DFT results

| Crystal | Space group | System | Method | Remark | Result | experimental value |
|---|---|---|---|---|---|---|
| ILiO3 | P3 | Sn atom occupying an I lattice site (Sn_I), 1 in every 6 substituted | DFT-PBEsol | - | substitution energy -0.40 eV | - |
| Ge2IrNiPd2(001) slab | P-4m2 | slab thickness = 12.9 Å | DFT (LDA) | - | density of states within about 0.2 eV of the Fermi level 0.489 states/eV per atom | - |
| Al2Se3(010) slab | Cc | slab thickness = 13.4 Å | DFT-r2SCAN | - | electron affinity 3.90 eV | - |
| zinc blende GeSi | - | - | DFT-PBE | - | bulk modulus 75 GPa | - |
| Ga2NAs | R3m | neutral H interstitial, 28-atom cell, from the pure elements | SevenNet-0 (machine-learned potential) | - | formation energy -0.75 eV | - |
| Al2Ga2InO12Sc3 | R3 | - | PW91 | doubtful: it includes the strain energy of another functional's geometry | formation energy -2.77 eV per atom | - |
| Ta3MoSe8 | Cm | P substituting for Se (site 7 of 8), 6.25% P | DFT (LDA) | doubtful: the cells may differ in a second way, such as a distortion that only some of them made, so their differences needn't come from the stated change | density of states within about 0.4 eV of the Fermi level 0.573 states/eV per atom | - |
| GePt2Si(100) slab | Pmn21 | slab thickness = 3.6 Å | DFT-PBEsol | - | mean distance to the nearest neighbour 2.433 Å; distance between the film's outermost nuclei 2.978 Å; shortest distance between two atoms 2.396 Å | - |
| hexagonal TeZn | P63mc | - | GLLB-SC | - | calculated band gap 2.18 eV | TeZn (P63mc): band gap = 2.3 eV (nanostructure, micro-photoluminescence of single nanowires at room temperature) |
| R8 Ge | R-3 | (11-20) surface, 11.1 Å film, hydrogen-capped | DFT-PBE | - | electron affinity 4.00 eV | - |
| tetradymite (Bi2STe2) | R-3m | freestanding sheet, 1L nanosheet | DFT (LDA) | - | calculated smallest direct gap 1.253 eV | bulk Bi2STe2 (R-3m): band gap = 0.22 eV (polycrystal, from the Seebeck coefficient against temperature) |
| InNbSe2Te2 | P2/m | - | PBE+D3(BJ) | - | bulk modulus 40 GPa | - |